First-principles data

## Au3Cu2 (R-3m)
LDA results
volume: 14.7 Å³ per atom

## Ga₂Sb₂Te₅Se (P1, #1)
PBEsol results
formation energy: -0.16 eV per atom

## Ru₂GeSi (P2₁, #4), ε_biax = +1.2% in the (010) plane
PET-OMAD-S+D3(BJ) (machine-learned potential) results
energy relative to the unstrained cell: 3.235 meV/atom
mean in-plane stress, positive in tension: 3.284 GPa

## Pb₃SnSe₃Te (Amm2, #38), ε_biax = -2% in the (001) plane
r2SCAN results
energy relative to the unstrained cell: 7.681 meV/atom
mean in-plane stress, positive in tension: -2.046 GPa

## Ti2Pt8Zn3InGa2 (I4/mmm)
PET-OMat-S (machine-learned potential) results
bulk modulus: 169 GPa

## NaBCl4 (Cmcm)
r2SCAN results
mean electron effective mass: 0.47 electron masses

## Ag₄In₄Se₅S₃ (P1, #1), ε_biax = -2% in the (001) plane
PET-OMat-S (machine-learned potential) results
energy relative to the unstrained cell: 4.378 meV/atom
mean in-plane stress, positive in tension: -1.222 GPa

## TaRu₂CrN₄ (R3m, #160)
BEEF-vdW results
net magnetic moment: 0.38 μB per atom

## C₃NH₅Br, nanosheet
rVV10 results
electron affinity: 2.74 eV

## Ni₂AuAl₄ (R3̄m, #166), fixed Ni₂CuAl₄ cell
SOGGA results
theoretical band gap: 0.00 eV

## C₄H₄N₈ (P2₁/c, #14), under 6 GPa
PET-MAD-S 1.6+D3(BJ) (machine-learned potential) results
lowest optical phonon at the zone centre (negative if imaginary): 61.86 cm⁻¹

## LaPd3Ni2 (P6/mmm)
LAK results
density of states within about 0.2 eV of the Fermi level: 0.899 states/eV per atom

## In₂Ga₂Te₃S₃ (Cm, #8)
PBEsol+D3 results
volume: 26.2 Å³ per atom

## YLuTi2O6 (P-3m1), on the lattice of YLuAl2O6
PBEsol+DMFT results
largest lasting moment of a d shell in the paramagnet: 0.431 μB
largest instantaneous moment of a d shell: 1.356 μB
mass enhancement of the quasiparticles: 1.675

## In₂Sb₂S₃Te₃ (P2/m, #10)
HSE06+D3(BJ) results
density of states within about 0.2 eV of the Fermi level: 0.166 states/eV per atom

## Cs₂PdTeO₆ (P3̄m1, #164)
PET-OMAD-S (machine-learned potential) results
remark: without LO-TO splitting
highest zone-center phonon frequency: 679 cm⁻¹

## Pb₄SiC₅ (R3m, #160)
TPSS results
theoretical band gap: 0.00 eV

## AuCu3-type UPb3 (Pm-3m)
CHGNet 0.3.0 (machine-learned potential) results
remark: not the ground state
shear modulus (Hill average): 7.67 GPa
Young's modulus (Hill average): 22.10 GPa
elastic constant C11: 64.72 GPa
elastic constant C12: 59.72 GPa
elastic constant C44: 15.52 GPa
Poisson's ratio (Hill average): 0.440

## Mn₃Co₄Ge (Cmcm, #63)
BEEF-vdW results
remark: doubtful: it includes the strain energy of another functional's geometry
energy relative to the I4/mmm order: 2.683 meV/atom

## Ba₂CoPO₆ (Fm3̄m, #225), ferromagnetic (111) sheets with alternating magnetization
r2SCAN results
net magnetic moment: 0.00 μB per atom

## Ag₅Au₇Sb₄O₁₆ (P2, #3)
SevenNet-l3i5 (machine-learned potential) results
volume: 15.4 Å³ per atom

## Co3Ni (P63/mmc), -2.4% uniaxial strain along [1-100], other dimensions held
r2SCAN results
density of states within about 0.2 eV of the Fermi level: 0.536 states/eV per atom
spin polarisation near the Fermi level: -54.19 %
largest spin moment on one atom: 1.828 μB

## hexagonal InN, ε_biax = +2.25% in the (0001) plane
PBEsol results
volume: 15.9 Å³ per atom
observed: unstrained InN (P63mc): volume = 15.39 Å³/atom (diffraction)

## Mg₃BN₃ (P4/mmm, #123)
PET-MAD-S 1.6 (machine-learned potential) results
shear modulus (Hill average): 54.33 GPa
Young's modulus (Hill average): 141.3 GPa
elastic constant C11: 276.2 GPa
elastic constant C12: 25.33 GPa
elastic constant C13: 42.03 GPa
elastic constant C33: 294.4 GPa

## MgCu2SiSSe3 (P1), P1 order with 50% unlike pairs
r2SCAN results
mean electron effective mass: 0.18 electron masses

## Ir₃Co₄Rh (P4mm, #99)
LDA results
theoretical band gap: 0.00 eV

## Ca₂SOCl₂ (C2, #5)
rev-vdW-DF2 results
remark: without LO-TO splitting
highest zone-center phonon frequency: 691 cm⁻¹

## alpha-SnSe (Pnma), +2.4% shear strain between [100] and [010]
HSE06 results
theoretical band gap: 1.11 eV
observed: unstrained SnSe (B29, Pnma): band gap = 0.88 eV

## Na₂PdI₆ (R3̄, #148)
rev-vdW-DF2 results
density: 4.867 g/cm³
mean distance to the nearest neighbour: 2.830 Å
lattice constant a: 7.622 Å
lattice constant c: 18.59 Å
mean distance from the I site to its first shell of neighbours: 2.729 Å

## Sc₄TiTe₃ (Pm3̄m, #221)
PBEsol results
density of states within about 0.2 eV of the Fermi level: 1.340 states/eV per atom
spin polarisation near the Fermi level: -3.31 %
elastic constant C11: 131.2 GPa
elastic constant C12: 30.41 GPa
elastic constant C44: -6.37 GPa

## Pb₇STe₆ (C2/m, #12)
sX-LDA results
theoretical smallest direct gap: 0.824 eV

## MnCu2Pt2Pd4 (Imm2)
PBEsol results
volume: 13.9 Å³ per atom